First-principles data

NaHgSbSe4 [I-4] by DFT-HSE06 => calculated E_g^dir 2.128 eV, Voigt–Reuss–Hill shear modulus 4.62 GPa, isotropic Young's modulus in the Voigt–Reuss–Hill (VRH) scheme 12.57 GPa, C11 21.15 GPa, C12 9.97 GPa, C13 13.40 GPa
LiZnGe [F-43m] by vdW-DF3-opt1 => heat of formation 0.06 eV/atom
ordered ZnSe0.8Te0.2 [I-4m2] by DFT-HSE06 => calculated E_g^dir 2.002 eV
Al2 Ga1 P3 [P63mc] by DFT-r2SCAN => V/N 20.5 Å³ per atom
TiNiIrSn [I-4m2] by AM05 => calculated energy band gap 0.00 eV
Ga2 La1 Pd1 Si1 [Imm2] by DFT-r2SCAN => unit-cell edge length a 4.223 Å, unit cell dimension b 4.246 Å, c 10.59 Å, crystal density 7.221 g/cc, avg. NN distance r_NN 2.646 Å
Au2 Cu1 Ni1 [Pmmm] by DFT-HSE06 => V/N 14.3 Å³ per atom
Mn2CoIn [F-43m], -1% biaxial strain in the (111) plane by DFT-PBEsol (remark: not the ground state) => magnetic moment 1.88 μB per atom [expt.: unstrained Mn2CoIn (F-43m): saturation moment per atom 0.475 μB (polycrystal, 5 K, SQUID)]
InGaBAs3 [Cm] by DFT-PBEsol => V/N 20.8 Å³ per atom
Ni5 Pb1 [Cmmm] by DFT (LDA) => electronic density of states near the Fermi level (within about 0.2 eV) 1.622 states/eV per atom, maximum local spin moment 0.000 Bohr magnetons
CaZrTiPt2 [I-4m2] by DFT-HSE06 => wavenumber of the lowest-lying optical phonon at the Brillouin zone centre (negative if imaginary) 99.61 cm⁻¹
Ba3 O9 Sc4 [R-3] by DFT-r2SCAN => static relative permittivity 25.6
C1 Hf1 Si1 Zr1 [Pmn21] by PET-MAD-S 1.6 (machine-learned potential) => V/N 16.6 Å³ per atom
Hf1 S1 Se1 [P3m1], -4.5% (0001) biaxial strain, out-of-plane dimension fixed by AK13 => calculated E_g^dir 1.728 eV
ordered BaSe0.5Te0.5 [P4/mmm] by DFT-HSE06 => calculated energy band gap 2.52 eV
S7 Se1 W3 Zr1 [P3m1] by r2SCAN+rVV10+SOC => V/N 19.3 Å³ per atom